Simulation summary

Crystal & Symmetry & System & observed & Method & Result \\
\hline
Fe2Pd5 & C2/c & - & - & DFT (r2SCAN) & ΔHf -0.13 eV/atom \\
La3Pt2 & R-3 & - & - & DFT (r2SCAN) & ΔHf -1.05 eV/atom \\
Si2Te & Pmmn & - & - & vdW-DF-cx & volume 24.2 Å³ per atom \\
trivanadium pentoxide & P2/c & - & electronic permittivity = 3.3 (semiconducting low-temperature phase, single crystal, 296 K, reflectance spectra) & PBEsol+U, on the structure from r2SCAN+U & high-frequency relative permittivity 10.30 \\
Zr2AsTe & R3m & - & - & DFT (r2SCAN) & incompressibility 103 GPa \\
Sc5SbSe4 & Immm & - & - & DFT (PBEsol) & magnetic moment per atom 0.00 μ_B/atom \\
InGaS3 & P61 & - & - & r2SCAN+rVV10 & shear modulus 20 GPa; elastic modulus (E) 50 GPa \\
Sr2Cu5Al5 & Amm2 & - & - & DFT (r2SCAN) & mass density 4.75 g/cc; formation energy with respect to competing phases 40 meV atom⁻¹; cohesive energy Ec 3.71 eV/atom; Fermi-level density of states 0.33 per eV per atom \\
InGeTe3 & P-31m & (10-12)-oriented surface & - & r2SCAN+rVV10 & surface energy γ 0.28 J m⁻² \\
ordered Mg1.5Zn0.5Au & Cmmm & (131)-oriented surface & - & DFT (r2SCAN) & E_vac − EF 3.98 eV \\
SrLa3Te4 & Cmmm & - & - & DFT (r2SCAN) & magnetic moment per atom 0.00 μ_B/atom \\
CuFeO3 & R-3 & (2-1-13)-oriented surface & - & r2SCAN+U & surface energy γ 1.41 J m⁻² \\
gadolinium orthosilicate & P21/c & - & - & DFT (r2SCAN) & incompressibility 138 GPa \\
Fe5Co & Cmmm & (110) surface & - & DFT (r2SCAN) & E_vac − EF 4.21 eV \\
TaV3 & Fm-3m & - & - & DFT (PBEsol) & incompressibility 196 GPa \\
CdMn7O12 & Im-3 & - & - & r2SCAN, with independent particles & extinction coefficient k of the film at 193 nm 1.16; thin-film refractive index (n) at λ = 193 nm 1.62 \\
Zr3TaFe8 & R3m & - & - & DFT (r2SCAN) & volume 14.5 Å³ per atom \\
TlBrF & Pm & - & - & hybrid DFT (HSE06) & computed smallest direct band-gap energy Eg,dir 2.80 eV \\
BiSbTeSe2 & R3m & - & BiSbTeSe2 (tetradymite solid solution, R-3m): band gap = 0.3 eV (77 K, scanning tunneling spectroscopy) & hybrid DFT (HSE06) & computed smallest direct band-gap energy Eg,dir 0.73 eV \\
Li3RuO4 & P2/c & - & - & DFT (r2SCAN) & magnetic moment per atom 0.00 μ_B/atom \\
Bi3Al5O12 & Ia-3d & - & - & DFT (r2SCAN) & shear modulus 88 GPa; elastic modulus (E) 225 GPa \\
Na3BiO4 & P2/c & - & - & HSE06, with r2SCAN's spin-orbit correction & computed photodiode band gap 2.61 eV \\
Sr2Ge3O8 & C2/m & - & - & r2SCAN+rVV10 & volume 12.5 Å³ per atom \\
MoMn2B4 & Immm & - & - & DFT (r2SCAN) & magnetic moment per atom 0.61 μ_B/atom \\